C3Ge2Si [P3m1] was studied in GGA-PBEsol (remark: without LO-TO splitting), where its highest phonon wavenumber at q = 0 (without LO–TO splitting) equals 833 cm-1. Within mBEEF, rock-salt SrO [#225] is found to have an average volume per atom of 17.5 A^3/atom. Measurements on SrO (Fm-3m) find a volume of 14.99 Å³/atom (diffraction).